Simulation summary

Task: estimate the rev-vdW-DF2 result for Mo2VReS8 in Imm2 (biaxial ε_∥ = +1.2%, (010) plane).
Answer: CBM effective mass 0.77 m_e

Task: estimate the MACE-MPA-0 (machine-learned potential) result for CsAlTe2 in Immm (under an applied pressure of 8 GPa).
Answer: atomic volume 31.4 Å³ per atom

Q: What does TM give for Mn3Sn in Pm-3m (remark: not the ground state)?
A: The E_f is 0.03 eV per atom.

Q: What does PBEsol+DMFT give for CoCu5 in P2/m (using the AlCu5 cell parameters)?
A: The largest long-lived d-shell local moment in the paramagnetic state is 1.310 μB, the maximum equal-time d-shell moment is 1.721 μB and the mass enhancement m*/m is 3.887.

Q: What does rev-vdW-DF2 give for nitrogen in P42/mnm (remark: doubtful: two programs disagree under rev-vdW-DF2)?
A: The atomic volume is 21.0 Å³ per atom.

Q: What does r2SCAN give for CdIn4P4S in R3m (+1% biaxial strain in the (0001) plane)?
A: The hole effective mass (harmonic mean over directions) is 0.203 m_e, the total energy per atom referenced to zero strain is 2.090 meV per atom and the mean in-plane normal stress in the tension-positive convention is 1.324 GPa.

Task: estimate the HSE12s result for As4Se5 in P21/m.
Answer: calculated band gap 2.10 eV

Q: What does PBEsol give for Nb2V2C3 in C2/m?
A: The atomic volume is 11.2 Å³ per atom.

Q: What does HSE06 give for hexagonal tungsten disilicide in P6222 (ε_[0001] = +2%, uniaxial)?
A: The calculated band gap is 0.58 eV.
Experimentally, WSi2 (hexagonal, P6222) has a band gap of 0.4 eV (film, resistivity vs temperature).

Task: estimate the PBEsol result for CrPt2Al4 in R-3m.
Answer: compression modulus 159 GPa

Task: estimate the PBEsol result for ordered OsAl1.5Ga0.5 in C2.
Answer: atomic volume 13.9 Å³ per atom

Task: estimate the RPA@r²SCAN result for WNiAl in Cmmm.
Answer: E_f -0.11 eV per atom

Task: estimate the evGW@r²SCAN result for ordered In0.1Ga0.1Al0.8As0.4P0.6 in Pm (+1.5% biaxial (001) strain at constant perpendicular cell length).
Answer: calculated minimum vertical band gap 2.193 eV

Q: What does rev-vdW-DF2 give for titanium triselenide in Cmcm (biaxial ε_∥ = +1.2%, (010) plane)?
A: The DOS within ~0.2 eV of E_F is 0.213 states/eV per atom, the total energy per atom referenced to zero strain is 1.712 meV per atom and the mean in-plane normal stress in the tension-positive convention is 1.196 GPa.

Q: What does HSE06@PBE give for orthorhombic cesium lead bromide (biaxial ε_∥ = -1.5%, (010) plane)?
A: The calculated minimum vertical band gap is 3.744 eV.

Q: What does WC give for NiWSe4 in P2/c?
A: The DOS within ~0.4 eV of E_F is 0.660 states/eV per atom.

Task: estimate the HSE06+D3 result for ZrS2I2 in P-1 (+1.5% biaxial strain in the (001) plane).
Answer: maximum first-shell bond length around zirconium 3.394 angstrom and out-of-plane strain normal to (001) -0.750 %

Q: What does PET-OMat-S (machine-learned potential) give for VNb in Pmm2?
A: The E_f is 0.07 eV per atom.

Task: estimate the LDA result for Cr3Sn in Pm-3n.
Answer: atomic volume 12.9 Å³ per atom

Q: What does PBEsol give for BaPdRuGe2 in I-4m2 (using the CaPdRuGe2 cell parameters)?
A: The average nearest-neighbor distance is 2.582 angstrom and the average Ba-site bond length (16 nearest neighbors) is 3.273 angstrom.

Task: estimate the DD-RSH-CAM result for Ti2FePdSb2 in I-42d (under an applied pressure of 10 GPa).
Answer: calculated band gap 1.01 eV

Task: estimate the r2SCAN result for silica in P1 (ε_[100] = +2%, uniaxial).
Answer: atomic volume 17.3 Å³ per atom
When unstrained SiO2 (P1) is measured, the volume is 14.74 Å³/atom (diffraction).

Q: What does r2SCAN give for RuZr5N5 in C2/m (+3% uniaxial strain along [100])?
A: The calculated band gap is 0.00 eV.

Q: What does rev-vdW-DF2 give for carbon dioxide in Pbcn?
A: The CBM effective mass is 0.73 m_e.

Q: What does MS-B86bl give for CdPbSeTe in P4/nmm (remark: doubtful)?
A: The n(589 nm) is 5.113.

Task: estimate the PBEsol result for CdCuO2 in I-42d.
Answer: E_f -0.66 eV per atom

Q: What does EAM (force field) give for NiPd3 in Cmmm?
A: The wavenumber of the lowest-lying optical phonon at the Brillouin zone centre (negative if imaginary) is 73.58 cm^-1.

Task: estimate the r2SCAN result for Zr3NbO8 in Pmm2.
Answer: DOS within ~0.4 eV of E_F 0.330 states/eV per atom

Q: What does r2SCAN give for LaAg4In in Cmmm?
A: The E_f is -0.28 eV per atom.

Q: What does LDA give for tantalum diarsenide in C2/m (strained +1.5% in shear between [010] and [001])?
A: The total energy per atom referenced to zero strain is 1.407 meV per atom and the shear stress σ_s is 1.718 GPa.

Q: What does TASK give for InSbS3 in P3m1?
A: The calculated minimum vertical band gap is 1.586 eV.

Q: What does PBEsol give for ordered K0.5Na0.5SrCl3 in R3 (remark: without LO-TO splitting)?
A: The top zone-centre optical mode is 226 cm^-1.